We ran rVV10 on a V_Sb⁰ center (3-fold site) in InSb₂Se₃ (space group P3̄m1) (48-atom cell) (remark: doubtful: the moment doesn't fit the electron count, so bands are partly filled on this k-mesh) and found that its net spin magnetic moment per cell is 0.777 μB and its highest spin magnetic moment among all atomic sites is 0.079 μB. We ran PET-OMat-S (machine-learned potential) on a V_Ti⁰ center (site 1 of 3) in ordered Hf₀.₅Ti₁.₅AlC (space group P3m1) (32-atom cell, from the pure elements) and found that its energy of formation is 5.30 eV. We ran SCAN+rVV10 on Li2IrI6 (space group P-31m) (remark: doubtful: the cells may be in different spin or electronic states, so their differences needn't come from the stated change) and found that its average DOS within approximately ±0.4 eV of the Fermi level is 0.721 states/eV per atom. When the VN(110) surface (space group I4₁md) (7.5 Å film) is calculated with LDA, the CBM depth below vacuum is 3.56 eV. When Y4NiRu3Ga (space group Cm) is calculated with MACE-MPA-0 (machine-learned potential), the formation enthalpy is -0.44 eV/atom. When a V_In⁰ center (site 6 of 7) in ordered In₀.₈₇₅Ga₀.₁₂₅Te₀.₂₅Se₀.₇₅ (space group P3m1) (48-atom cell, from the pure elements) is calculated with PET-OMat-S+D3(BJ) (machine-learned potential), the energy of formation is 2.25 eV. We ran AM05 on TiTaSi (space group P4/mbm) and found that its formation enthalpy is -0.73 eV/atom. We ran PET-OMat-S (machine-learned potential) on a Te_As center (site 5 of 6) in In₇As₆Sb (space group P1) (1 in 12) and found that its energy of substitution is -0.21 eV. We ran LDA on the Ni₂Sc₃Mg(110) surface (space group P4/mmm) (6.7 Å film) (remark: doubtful: it includes the strain energy of another functional's geometry) and found that its surface energy σ is 1.37 J/m^2. We ran WC on a Te_Se center in ordered ZnS₀.₂Se₀.₈ (space group I4̄) (1 in 16) (remark: doubtful: it includes the strain energy of another functional's geometry) and found that its energy of substitution is 0.81 eV. We ran optPBE-vdW on an Oᵢ⁰ center in AgIrRu₆ (space group P4/mmm) (32-atom cell) and found that its average DOS within approximately ±0.4 eV of the Fermi level is 1.112 states/eV per atom. When the Sn₂BaCs₂S₄(010) surface (space group C2/m) (4.1 Å film) is calculated with PBEsol, the CBM depth below vacuum is 2.63 eV. When TiHfZr7 (space group P-6m2) is calculated with HSE06, the average DOS within approximately ±0.4 eV of the Fermi level is 0.690 states/eV per atom and the alloy formation enthalpy from the P6/mmm parent compounds TiZr₈ and TiHf₈ is -18.18 meV/atom. We ran HSE06 on Nb substituting for Pd in B2 PdAl (space group Pm-3m) (1 in 16) and found that its average DOS within approximately ±0.4 eV of the Fermi level is 0.283 states/eV per atom. When GaRh₂LaGe (space group I4mm) is calculated with SCAN+rVV10, the average DOS within approximately ±0.4 eV of the Fermi level is 0.451 states/eV per atom. When Sr12AgPt3 (space group R-3) is calculated with MACE-MPA-0 (machine-learned potential), the bulk modulus B0 is 18 GPa. We ran SevenNet-0 (machine-learned potential) on an Y_Rh⁰ center (site 2 of 3) in Bi₈Rh₃Y₄ (space group P4̄m2) (30-atom cell, from the pure elements) and found that its energy of formation is 0.61 eV. We ran r²SCAN on a Zn_Ga center in Ga₂Cu₃Ca₂ (space group C2/m) (1 in 8) and found that its average DOS within approximately ±0.4 eV of the Fermi level is 0.435 states/eV per atom. When Sc₈CS₄ (space group R3̄m) is calculated with PBEsol, the bulk modulus B0 is 89 GPa. We ran PBEsol on the (001) surface of wolframite-type NiMoO4 (space group P2/c) (7.3 Å film) (remark: not the ground state) and found that its CBM depth below vacuum is 6.06 eV. We ran HISS on a N_B center in MnB₂ (space group P6/mmm) (1 in 16) and found that its average DOS within approximately ±0.4 eV of the Fermi level is 0.096 states/eV per atom, its net spin magnetic moment per cell is 0.000 μB and its highest spin magnetic moment among all atomic sites is 3.517 μB. We ran HSE06 on a V_Ba⁰ center in AgBaSi (space group Immm) (24-atom cell, from the pure elements) (remark: doubtful: it includes the strain energy of another functional's geometry) and found that its energy of formation is 2.94 eV. When Sb substituting for Cd in Cs2MgCdP2 (space group P-4m2) (1 in 8) is calculated with HSE06, the energy of substitution is 2.41 eV. We ran r²SCAN on AgYSe₂ (space group P2/m) and found that its density is 5.594 g/cc, its average nearest-neighbour interatomic distance is 2.696 angstrom, its cell length a is 6.951 angstrom, its b lattice parameter is 4.191 angstrom, its c lattice constant is 7.230 angstrom and its angle between the a and c axes of the conventional cell is 90.68 deg. In experiments on AgYSe2 (orthorhombic, AgErSe2 type, P212121), the density is 5.79 g/cm³ (X-ray density). We ran r²SCAN on a V_Li⁰ center in ordered KNa₀.₅Li₀.₅Te (space group P4̄m2) (48-atom cell, from the pure elements) and found that its energy of formation is 2.58 eV. When a Br_Te center in RhLa₆Te₂ (space group P6̄2m) (25% Br) is calculated with HSE06, the average DOS within approximately ±0.4 eV of the Fermi level is 0.746 states/eV per atom. When a Sb_Si center in NiSrSi₂ (space group R3̄m) (1 in 16) is calculated with r2SCAN+SOC, the average DOS within approximately ±0.4 eV of the Fermi level is 0.309 states/eV per atom. We ran PBEsol on tetragonal Fe2B (space group I4/mcm) and found that its average DOS within approximately ±0.4 eV of the Fermi level is 0.873 states/eV per atom, its spin polarisation near the Fermi level is -4.70 % and its highest spin magnetic moment among all atomic sites is 1.697 μB. When it is measured, the ordered moment is 1.9 μB (tetragonal CuAl2-type, for Fe). We ran r²SCAN on the Ir₄Mn(001) surface (space group I4/m) (5.7 Å film) (remark: not the ground state) and found that its surface energy σ is 2.93 J/m^2. We ran HSE06 on Lu substituting for Sn (10-fold site) in Pt2Sn3 (space group P63/mmc) (4.17% Lu) and found that its average DOS within approximately ±0.4 eV of the Fermi level is 0.265 states/eV per atom. We ran r²SCAN on the Ga₃N₂P(100) surface (space group C2) (10.1 Å film) and found that its theoretical lowest direct bandgap is 1.540 eV. When In₅AgMg₄ (space group P4/mmm) is calculated with PBEsol, the average DOS within approximately ±0.4 eV of the Fermi level is 0.375 states/eV per atom.